First-principles data

When CO2 (Pa-3) at ambient pressure is measured, the volume is 14.82 Å³/atom (150 K, diffraction). We ran PET-OMAD-S+D3(BJ) (machine-learned potential) on CO2 (Pbcn) (at 2 GPa) and found that its V/N is 12.4 Å3/atom. We ran GFN1-xTB (tight binding) on Ti<sub>4</sub>InO<sub>3</sub> (No. 194) (remark: doubtful: it relaxed to a cell whose proportions differ from the given one's by over 8%) and found that its V/N is 10.0 Å3/atom. When TiRu<sub>2</sub>MoN<sub>4</sub> (No. 164) is calculated with DFT (PBEsol), the V/N is 9.7 Å3/atom. We ran DFT (PBEsol) on BiFe<sub>2</sub>AlO<sub>6</sub> (No. 123) (remark: doubtful) and found that its V/N is 10.4 Å3/atom. We ran r2SCAN meta-GGA on CsCoO<sub>2</sub> (No. 227) and found that its V/N is 19.0 Å3/atom. We ran N12 on CsLi<sub>3</sub>Ta<sub>4</sub>O<sub>12</sub> (No. 204) and found that its V/N is 11.4 Å3/atom. We ran rev-vdW-DF2 on AlB<sub>3</sub>N<sub>3</sub>P (No. 44) and found that its V/N is 15.0 Å3/atom. We ran r2SCAN meta-GGA on Ni<sub>2</sub>NbGe<sub>2</sub> (No. 139) and found that its V/N is 13.9 Å3/atom. Measurements on unstrained C5FeO5 (C2/c) find a volume of 16.01 Å³/atom (diffraction). We ran r2SCAN+rVV10 on C<sub>5</sub>FeO<sub>5</sub> (No. 15) (-1.2% isotropic strain within the (100) plane) and found that its V/N is 14.5 Å3/atom. We ran r2SCAN meta-GGA on Na<sub>4</sub>IrS<sub>4</sub> (No. 12) (remark: not the ground state) and found that its V/N is 22.0 Å3/atom. We ran DFT (PBEsol) on Cu<sub>7</sub>S<sub>5</sub>SeTe (No. 160) (under an applied pressure of 3 GPa) and found that its V/N is 17.5 Å3/atom. When BeAg2HfS4 (I-42m) is calculated with r2SCAN meta-GGA, the V/N is 21.2 Å3/atom. We ran PET-MAD-S 1.6 (machine-learned potential) on Y<sub>2</sub>IrPd<sub>3</sub> (No. 166) and found that its V/N is 18.4 Å3/atom. When VMn<sub>2</sub>GaO<sub>6</sub> (No. 146) (+0.8% isotropic strain within the (0001) plane) is calculated with MACE-MPA-0 (machine-learned potential), the V/N is 10.9 Å3/atom. When Bi<sub>2</sub>Sb<sub>2</sub>STe<sub>5</sub> (No. 160) (uniaxial [11-20] strain of -1%) is calculated with HSE06+D3, the V/N is 31.8 Å3/atom. We ran DFT (PBEsol) on FeAu<sub>2</sub>In (No. 47) and found that its V/N is 16.6 Å3/atom. When FrCrSe<sub>2</sub> (No. 166) is calculated with DFT (PBEsol), the V/N is 25.9 Å3/atom. When HfNi<sub>2</sub>Ru<sub>4</sub>Zn (No. 38) (-1.5% isotropic strain within the (001) plane) is calculated with DFT (PBEsol), the V/N is 13.3 Å3/atom. When Ge<sub>2</sub>SnSSe<sub>2</sub> (No. 5) is calculated with PET-OMAD-S (machine-learned potential), the V/N is 22.6 Å3/atom. When CaAg2SnSSe3 (P1) is calculated with DFT (PBEsol), the V/N is 24.8 Å3/atom. We ran HSE06+D3 on Ga5Al3TeSe7 (P3m1) (at 6 GPa) and found that its V/N is 22.3 Å3/atom. We ran r2SCAN-L on Lu<sub>6</sub>O<sub>6</sub>SeS<sub>2</sub> (No. 162) and found that its V/N is 15.7 Å3/atom. We ran PET-OMat-S (machine-learned potential) on Hg4MnSe4Te (I-4) and found that its V/N is 30.7 Å3/atom. We ran r2SCAN+D3(BJ) on Sn<sub>2</sub>Pt<sub>3</sub>S<sub>5</sub>Se<sub>5</sub> (No. 156) (under an applied pressure of 4 GPa) and found that its V/N is 19.8 Å3/atom. When Bi2Ge2O7 (Fd-3m) (+1.2% uniaxial strain along [001]) is calculated with HSE06 hybrid DFT, the V/N is 11.9 Å3/atom. In experiments on C5H7N3O3 (P21/c) at ambient pressure, the volume is 9.51 Å³/atom (120 K, diffraction). When C5H7N3O3 (P21/c) (at 6 GPa) is calculated with optB88-vdW, the V/N is 7.4 Å3/atom. As measured, Cs2PtI6 (Fm-3m) has a volume of 40.73 Å³/atom (diffraction). We ran r2SCAN meta-GGA on Cs2PtI6 (Fm-3m) and found that its V/N is 43.0 Å3/atom. When PdPt<sub>3</sub>In<sub>4</sub> (No. 229) is calculated with HSE06 hybrid DFT, the V/N is 17.6 Å3/atom. We ran r2SCAN meta-GGA on Cs<sub>3</sub>RhF<sub>6</sub> (No. 12) (uniaxial [010] strain of -1%) and found that its V/N is 21.3 Å3/atom. We ran HSE06 hybrid DFT on KTlI<sub>2</sub> (No. 166) (under an applied pressure of 4 GPa) and found that its V/N is 37.3 Å3/atom. We ran HSE06+D3 on Ca<sub>2</sub>PbCl<sub>6</sub> (No. 162) (+0.75% isotropic strain within the (0001) plane) and found that its V/N is 30.1 Å3/atom. In experiments on unstrained ZnS (4-layer polytype, P63mc), the volume is 19.81 Å³/atom (diffraction). We ran r2SCAN meta-GGA on 4H-zinc sulphide (+0.5% isotropic strain within the (11-20) plane) and found that its V/N is 19.7 Å3/atom.